## Cd1 Hg1 S2 (I-42d)
PBEsol+D3(BJ) results
average volume per atom: 25 Å³ per atom

## Sc2S2Se (Immm)
DFT-PBEsol results
mh* (harmonic average over directions): 0.308 m₀
arithmetic mean of the Voigt and Reuss shear moduli: 36.51 GPa
E_VRH: 90.75 GPa
isotropic Poisson ratio (VRH): 0.243
polycrystalline longitudinal sound velocity: 5.518 km/s

## Ba3 Ga2 O6 (I4/mmm)
MACE-MPA-0 (machine-learned potential) results
stiffness matrix element C44: 41.93 GPa
isotropic Poisson ratio (VRH): 0.303
polycrystalline longitudinal sound velocity: 5.013 km/s
shear sound speed (polycrystalline): 2.663 km/s
ΘD (elastic): 351.1 K

## r-BS
rev-vdW-DF2 results
average volume per atom: 14 Å³ per atom

## Zn3TiRh4 (P4/mmm), on the lattice of Al3TiRh4
DFT-PBEsol results
lowest optical-branch frequency at the BZ center (negative for an imaginary mode): 94.17 cm⁻¹

## Li1 N1 O1 Zr1 (P-6m2)
MACE-MPA-0 (machine-learned potential) results
ΔHf: -2.1 eV/atom

## Cu2 Hg1 Se4 Si1 (I-42m), -4.5% equibiaxial strain in (001), other strain components zero
PET-OMAD-S (machine-learned potential) results
remark: without LO-TO splitting
highest optical phonon frequency at Γ: 459 cm⁻¹

## Ti2 W7 (P-3m1)
DFT-r2SCAN results
DOS within ~0.2 eV of EF: 0.724 states/eV per atom

## Ru6 Ti1 W1 (P-6m2)
GAM results
average volume per atom: 14 Å³ per atom

## Sc1 Zn2 (Fd-3m)
BEEF-vdW results
computed band-gap energy: 0.0 eV

## Br4 Ga1 Hg1 (P-1)
optB88-vdW results
lowest optical-branch frequency at the BZ center (negative for an imaginary mode): 16.36 cm⁻¹

## H2 K1 N1 (P2₁/m)
DFT-r2SCAN results
average distance from K to its 11 nearest neighbors: 2.863 angstrom

## Mg6 S1 Se2 Te3 (Pm), under biaxial strain of +2.4% in the (100) plane
DFT-PBEsol results
elastic strain energy: 6.022 meV per atom
mean in-plane stress σ∥ (positive = tensile): 1.389 GPa

## Fe1 S4 Ti4 (I4/m)
DFT-r2SCAN results
average volume per atom: 16 Å³ per atom

## ZrAl3 (R-3m)
DFT-r2SCAN results
stiffness matrix element C33: 221.7 GPa
stiffness matrix element C44: 77.05 GPa
frequency of the highest optical mode at Γ in the computed cell: 335.4 cm⁻¹
isotropic Poisson ratio (VRH): 0.216
polycrystalline longitudinal sound velocity: 7.169 km/s
shear sound speed (polycrystalline): 4.313 km/s
measured: ZrAl3 (I4/mmm): Poisson's ratio 0.19 (single crystal)

## Mg5 S2 Se2 Te2 Zn1 (P1)
DFT-r2SCAN results
ΔHf: -1.3 eV/atom

## hexagonal TaB₂, uniaxially strained by -1% along [11-20]
PET-MAD-S 1.6 (machine-learned potential) results
average volume per atom: 9 Å³ per atom
measured: unstrained TaB2 (P6/mmm): volume 8.93 Å³/atom (diffraction)

## Ge3 Se4 Sn2 Te1 (R3m)
DFT-r2SCAN results
density: 5.668 g/cm³
mean nearest-neighbour distance: 2.755 angstrom
lattice parameter a: 4.089 angstrom
lattice parameter c: 54.56 angstrom
average distance from the Ge site to its 6 nearest neighbors: 2.952 angstrom

## Al1 Bi1 I1 S4 Sb1 (Cm)
HSE06+D3(BJ) results
average volume per atom: 24 Å³ per atom

## Ti2S4Br3Cl (P1)
r2SCAN+D3(BJ) results
ΔHf: -1.3 eV/atom

## Hf3 N6 Nb2 Zr1 (P-6m2)
SCAN results
DOS within ~0.4 eV of EF: 0.330 states/eV per atom

## Bi1 Cd2 O6 Sb1 (R-3)
DFT-PBEsol results
remark: without LO-TO splitting
highest optical phonon frequency at Γ: 625 cm⁻¹

## In1 Mg2 Sr1 Zn1 (I4mm)
DFT-PBEsol results
average volume per atom: 25 Å³ per atom

## Rb1 Rh1 S2 (R-3m)
PBEsol+DMFT results
maximum dynamically screened moment of a d shell in the paramagnetic state: 0.000 μ_B
max. instantaneous d moment: 1.160 μ_B

## Al8 As3 P4 Sb1 (P3m1), uniaxially strained by -2.25% along [11-20]
r2SCANh results
computed band-gap energy: 0.8 eV

## Ca4AuGa (P4/mmm)
DFT-PBEsol results
electron-phonon resistivity at 300 K: 21 μΩ-cm

## Bi2 Se6 Sr3 (R-3m), uniaxially strained by -1% along [1-100]
DFT (LDA) results
computed direct gap Eg,dir: 0.604 eV

## C1 Ti1 (P-6m2)
SCAN results
DOS within ~0.2 eV of EF: 0.181 states/eV per atom

## Cd1 Mg1 Se3 Zn1 (R3m), at the lattice parameters of MgCdZnS₃
DFT-HSE06 results
computed direct gap Eg,dir: 2.542 eV

## YScV2O8 (I-4), -1.5% biaxial strain in the (001) plane
DFT-HSE06 results
computed band-gap energy: 4.1 eV

## Sr2Ca2SbBiO (I4mm), +1% uniaxial strain along [001]
DD-r2SCANH results
computed direct gap Eg,dir: 1.880 eV

## Li2BaCaSb2 (P-3m1), on the lattice of Li2BaCaAs2
r2SCANh results
computed band-gap energy: 0.8 eV